With PET-OMat-S (machine-learned potential), we obtain for orthorhombic Al₃InN₄ (space group No. 38) an average κL at 300 K of 70.20 W/(m K) and a Tr(κL)/3 at 300 K with zero isotopic mass variance of 70.65 W/(m K).
Calculations on tetragonal LiAu₅ (space group No. 123) with MACE-MPA-0 (machine-learned potential) yield a lowest Γ-point phonon frequency excluding acoustic modes (imaginary reported as negative) of 32.14 cm⁻¹.
Calculations on orthorhombic CuPt₂Y₂ (space group No. 71) with PET-OMat-S (machine-learned potential) yield a VRH shear modulus G of 30.76 GPa, an E_VRH of 84.34 GPa, a Voigt-Reuss-Hill Poisson ratio ν_VRH of 0.371, a speed of sound (longitudinal, polycrystalline) of 3.817 km s⁻¹, an aggregate shear-wave velocity VS of 1.728 km s⁻¹ and a Debye temperature from elastic constants of 212.4 K.
Calculations on tetragonal InTiY₂N (space group No. 123) with SevenNet-0 (machine-learned potential) yield a lowest Γ-point phonon frequency excluding acoustic modes (imaginary reported as negative) of 66.12 cm⁻¹.
Calculations on tetragonal AgPd₂W (space group No. 123) (biaxially strained by +1.5% in the (001) plane, cell otherwise fixed) with rMS-RPBEl yield a DOS within ~0.2 eV of EF of 0.443 states/eV per atom, an average electron speed at the Fermi level of 5.746 10⁵ m/s, a strain energy of 9.360 meV atom⁻¹ and a ⟨σ∥⟩ (tension positive) of 6.136 GPa.
Calculations on orthorhombic ScSi (space group No. 62) with LDA (VWN) yield a DOS within ~0.2 eV of EF of 0.522 states/eV per atom.
With PET-MAD-S 1.6 (machine-learned potential), we obtain for tetragonal InBF₄ (space group No. 121) (remark: without LO-TO splitting) a top zone-centre optical mode of 1012 cm⁻¹.
Calculations on LaCu4In (space group F-43m) (-1% biaxial strain in the (001) plane) with r²SCAN+D3(BJ) yield a strain energy of 1.505 meV atom⁻¹ and a ⟨σ∥⟩ (tension positive) of -1.507 GPa.
Calculations on Ti6IrSb (space group Pm-3) with GGA-PBEsol yield a speed of sound (longitudinal, polycrystalline) of 5.263 km s⁻¹, an aggregate shear-wave velocity VS of 2.477 km s⁻¹ and a Debye temperature from elastic constants of 328.9 K.
Calculations on orthorhombic Bi₂Sr₂O₇ (space group No. 74) (-1% equibiaxial strain in (010)) with HSE yield a lattice parameter a of 7.696 Å, a b of 10.88 Å, a cell parameter along the c axis of 7.792 Å, a crystal density of 7.181 g/cm^3, an avg. NN distance rNN of 2.134 Å and a d_min(Sr–first shell) of 2.379 Å.
With rev-vdW-DF2, we obtain for trigonal BiSBr (space group No. 156) a formation energy of -0.71 eV per atom. In the lab, BiSBr (Pnma) shows a formation enthalpy of -168 kJ/mol (give or take 0.02, at 298 K, from decomposition pressures).
Calculations on rhombohedral Ga₂In₅P₅As₂ (space group No. 160) (biaxially strained by +1.5% in the (0001) plane, cell otherwise fixed) with GGA-PBEsol (remark: without LO-TO splitting) yield a top zone-centre optical mode of 346 cm⁻¹.
Calculations on PtTe (space group R-3m) (+1.2% uniaxial strain along [1-100]) with r²SCAN+D3(BJ) yield a lattice parameter a of 3.986 Å, a cell parameter along the c axis of 20.12 Å, a crystal density of 11.72 g/cm^3, an avg. NN distance rNN of 2.600 Å, a d_min(Pt–first shell) of 2.600 Å and a longest Pt–neighbour distance in the first coordination sphere of 2.730 Å. Experiment gives unstrained PtTe (ZrCl-type rhombohedral, R-3m) a = 3.961, c = 19.815 Å (200 K, hexagonal setting, single crystal x-ray diffraction).
Calculations on monoclinic PtLi₂O₃ (space group No. 12) (10 GPa) with HSE yield a calculated smallest direct gap of 3.951 eV. In the lab, PtLi2O3 (C2/m) at ambient pressure shows a band gap of 2.3 eV (UV-visible reflectance).
With GGA-PBEsol, we obtain for Ga2AlP3 (space group I-4m2) (+2% biaxial strain in the (001) plane) a strain energy of 6.512 meV atom⁻¹ and a ⟨σ∥⟩ (tension positive) of 2.542 GPa.
With r²SCAN, we obtain for rhombohedral Al₄BAs₃Bi₂ (space group No. 160) (at the lattice parameters of Al₄BAs₃Sb₂) an avg. NN distance rNN of 2.408 Å and a Bi-site bond length averaged over the 4 nearest neighbours of 2.629 Å.
With rVV10, we obtain for monoclinic V₄Se₃S₅ (space group No. 8) a mixing energy relative to VSe₂ and VS₂ in the R3̄m structure of -3.362 meV atom⁻¹ and a Voigt-Reuss-Hill Poisson ratio ν_VRH of 0.281.
With RS-DDH, we obtain for CdZnSi2SbP3 (space group P1) (at 2 GPa) a calculated VBM–CBM gap of 1.45 eV.
Calculations on Ni5PtCu4Ga2 (space group C2/m) with GGA-PBEsol yield a speed of sound (longitudinal, polycrystalline) of 5.205 km s⁻¹, an aggregate shear-wave velocity VS of 2.507 km s⁻¹ and a Debye temperature from elastic constants of 370.8 K.
Calculations on cubic RhLiO₂ (space group No. 227) with DD-r²SCANH yield a calculated smallest direct gap of 3.323 eV.
With PET-OMAD-S (machine-learned potential), we obtain for rhombohedral Mo₃Zr₃N₄ (space group No. 155) a VRH shear modulus G of 111.2 GPa, an E_VRH of 288.9 GPa, an elastic tensor component C11 of 389.5 GPa, an elastic tensor component C12 of 129.8 GPa, an elastic tensor component C13 of 191.8 GPa and an elastic tensor component C33 of 347.7 GPa.
With r²SCAN+D3(BJ)-ATM, we obtain for ZnS (space group P3m1) (+1% biaxial strain in the (10-10) plane) a strain energy of 1.716 meV atom⁻¹ and a ⟨σ∥⟩ (tension positive) of 1.407 GPa.
Calculations on tetragonal Ni₂Ag₄Ti₂B (space group No. 139) with HSE yield a V/N of 15.3 A^3/atom.
With SCAN+rVV10, we obtain for tetragonal SnIn₂MgAs₄ (space group No. 121) (0.5 GPa) a V/N of 27.5 A^3/atom.
Calculations on LuAg2In (space group Fm-3m) with r²SCAN yield a crystal density of 10.40 g/cm^3, an avg. NN distance rNN of 2.971 Å, a lattice parameter a of 6.861 Å and a Lu-site bond length averaged over the 8 nearest neighbours of 2.971 Å.
Calculations on trigonal Ti₃HfSi₂C₆ (space group No. 156) with HSE yield a calculated VBM–CBM gap of 1.44 eV.
Calculations on rhombohedral InAgSe₂ (space group No. 166) (+0.75% equibiaxial strain in (112̄0)) with MACE-MPA-0 (machine-learned potential) yield a V/N of 23.3 A^3/atom. In experiments on unstrained InAgSe2 (I-42d), the volume is 27.00 Å³/atom (diffraction).
Calculations on NbSn3S8 (space group P-3m1) with r²SCAN+rVV10 yield a DOS within ~0.4 eV of EF of 0.286 states/eV per atom.
With PET-OMAD-S (machine-learned potential), we obtain for orthorhombic La₃PAs₂ (space group No. 71) a bulk elastic modulus of 74 GPa.
Calculations on hexagonal VTi₂Ta₂N₅ (space group No. 187) with PET-OMat-S (machine-learned potential) (remark: without LO-TO splitting) yield a top zone-centre optical mode of 634 cm⁻¹.
Calculations on hexagonal Ta₂SiB (space group No. 194) with N12 yield a calculated VBM–CBM gap of 0.00 eV.
Calculations on monoclinic AgBaI₃ (space group No. 12) with PET-OMat-S (machine-learned potential) yield a VRH shear modulus G of 6.57 GPa, an E_VRH of 17.45 GPa, a Voigt-Reuss-Hill Poisson ratio ν_VRH of 0.328, a speed of sound (longitudinal, polycrystalline) of 2.298 km s⁻¹, an aggregate shear-wave velocity VS of 1.163 km s⁻¹ and a Debye temperature from elastic constants of 111.0 K.